CdSn$_3$ in I4/mmm by r2SCAN → ħω_p (directional average) 8.901 eV, free-carrier plasma energy in the ab plane 8.683 eV, intraband plasma frequency ω$_p$ (E ∥ c) 9.322 eV, bulk resistivity × MFP, directional mean 8.568 10⁻¹⁶ Ω m², resistivity–mean free path product in the basal plane 9.085 10⁻¹⁶ Ω m², ρλ product along [001] 7.692 10⁻¹⁶ Ω m²
Lu3S4 in C2/m by SevenNet-l3i5 (machine-learned potential) → ΔH$_f$ -2.1 eV per atom
MnGa2Se4 in I-4 by r2SCAN → highest spin moment of any atom 4.330 Bohr magnetons; vs experiment: ordered moment = 4.8 μB (for Mn, neutron powder diffraction at 4.2 and 3 K)
hcp Mg in P63/mmc, -3.6% uniaxial strain along [11-20] by MS-B86bl → electronic density of states near the Fermi level (within about 0.2 eV) 0.382 states/eV per atom, average electron speed at the Fermi level 9.331 10⁵ m/s, ħω_p (directional average) 7.218 eV, bulk resistivity × MFP, directional mean 10.76 10⁻¹⁶ Ω m², axial stress under uniaxial loading (tensile positive) -2.002 GPa
ordered Rb$_{0.5}$Na$_{0.5}$MgAs in P4mm by OFR2 (remark: doubtful) → directional harmonic mean hole mass ⟨1/m$_h$*⟩⁻¹ 0.646 m0
InMgPdRu in F$\bar{4}$3m, under biaxial strain of -1.6% in the (111) plane by r2SCAN → softest optical mode frequency at q = 0 (negative if unstable) 158.8 1/cm
Sr2TiPbO6 in Fm-3m by MACE-MPA-0 (machine-learned potential) (remark: without LO-TO splitting) → highest-frequency Γ mode without LO–TO splitting 751 1/cm
Al$_2$As$_6$BGaIn$_2$ in Cm by r2SCAN → ΔH$_f$ -0.3 eV per atom
AsCuKNa in Ama2 by r2SCAN → ΔH$_f$ -0.4 eV per atom
AuLuPtRh in Pmmm by LDA → electronic density of states near the Fermi level (within about 0.2 eV) 0.805 states/eV per atom, average electron speed at the Fermi level 3.281 10⁵ m/s
Zr3C2 in R-3m by r2SCAN → V/N 16 A^3/atom
BiSb$_3$Se$_6$ in Pmn2$_1$ by rVV10 → V/N 29 A^3/atom